Computed values

In experiments on BiVO4 (Pbcn), the volume is 13.51 Å³/atom (diffraction). We ran PET-OMat-S (machine-learned potential) on tetragonal scheelite BiVO4 and found that its cell volume per atom is 13.2 Å3/atom.

We ran PET-MAD-S 1.6 (machine-learned potential) on CuIn2S4 in Fd-3m and found that its cell volume per atom is 20.8 Å3/atom.

We ran MEAM (force field) on MnFe6 in C2/m and found that its cell volume per atom is 11.9 Å3/atom.

When rock-salt CsBr is calculated with DFT (PBEsol), the cell volume per atom is 46.7 Å3/atom.

We ran r2SCAN meta-GGA on La2Zn6SnGe2 in Amm2 and found that its cell volume per atom is 20.1 Å3/atom.

When L1₀-ordered AgAu is calculated with MACE-MPA-0 (machine-learned potential), the cell volume per atom is 18.0 Å3/atom.

We ran PET-OMat-S (machine-learned potential) on ordered Cs0.75Rb0.25GaS2 in No. 5 and found that its cell volume per atom is 32.5 Å3/atom.

When ordered Al0.75In0.25N in No. 215 is calculated with r2SCAN meta-GGA, the cell volume per atom is 11.6 Å3/atom.

When TaGeSi in P3212 is calculated with DFT (PBE), the cell volume per atom is 15.5 Å3/atom.

We ran PET-OMAD-S (machine-learned potential) on ordered Ga0.2Al0.6In0.2Sb in No. 8 and found that its cell volume per atom is 30.0 Å3/atom.

When BiSb3Se2Te4 in No. 8 is calculated with MACE-MPA-0+D3(BJ) (machine-learned potential), the cell volume per atom is 30.5 Å3/atom.

When ordered Sc0.5Al0.5N in No. 156 is calculated with DFT (PBE), the cell volume per atom is 12.6 Å3/atom.

When Ge2SnSiO8 in P1 is calculated with MACE-MPA-0 (machine-learned potential), the cell volume per atom is 18.1 Å3/atom.

We ran rigid-ion Morse (force field) on ordered Mg0.75Zn0.25O in No. 221 and found that its cell volume per atom is 9.4 Å3/atom.

We ran DFT (PBEsol) on SnSiO4 in P-421m and found that its cell volume per atom is 9.9 Å3/atom.

When MgPbSSe in R3m is calculated with DFT (PBE), the cell volume per atom is 23.9 Å3/atom.

When CdMnTe2 in No. 164 is calculated with DFT (PBEsol), the cell volume per atom is 25.0 Å3/atom.

We ran r2SCAN meta-GGA on WSnSe4 in Imma and found that its cell volume per atom is 26.2 Å3/atom.

As measured, Sc2O3 (Ia-3) has a volume of 11.96 Å³/atom (diffraction). When Sc2O3 in R-3c is calculated with DFT (PBEsol), the cell volume per atom is 11.5 Å3/atom.

When Cs3Sn2PbI9 in P-3m1 is calculated with BLYP+D3, the cell volume per atom is 49.7 Å3/atom.

We ran revPBE on ordered YAl0.5Ga0.5O3 in No. 148 and found that its cell volume per atom is 11.2 Å3/atom.

We ran DFT (PBEsol) on MnCo in P-6m2 and found that its cell volume per atom is 10.0 Å3/atom.

When ordered In0.5Ga0.5Se in No. 160 is calculated with PBE+D3(BJ), the cell volume per atom is 26.7 Å3/atom.

We ran DFT-LDA on Bi2Te2Se in No. 166 and found that its cell volume per atom is 31.2 Å3/atom.

We ran CHGNet 0.3.0 (machine-learned potential) on FeB-type TiSi in Pnma and found that its cell volume per atom is 14.8 Å3/atom.

When In2NAs in No. 156 is calculated with MACE-MPA-0 (machine-learned potential), the cell volume per atom is 21.9 Å3/atom.

When Na2Sr6BiSbO12 in No. 148 is calculated with SevenNet-0+D3(BJ) (machine-learned potential), the cell volume per atom is 15.0 Å3/atom.

When W2MoGeSi5 in No. 8 is calculated with SevenNet-0 (machine-learned potential), the cell volume per atom is 14.0 Å3/atom.

In the lab, CdTe (F-43m) shows a volume of 34.01 Å³/atom (diffraction). We ran DFT (PBEsol) on NaCl-type CdTe and found that its cell volume per atom is 27.0 Å3/atom.

When Ta3WC4 in Pm-3m is calculated with DFT (PBEsol), the cell volume per atom is 10.8 Å3/atom.

We ran PET-OMat-S (machine-learned potential) on Fe3NiB4 in Pm and found that its cell volume per atom is 7.9 Å3/atom.

When KBiO3 in No. 148 is calculated with DFT (PBE), the cell volume per atom is 18.0 Å3/atom.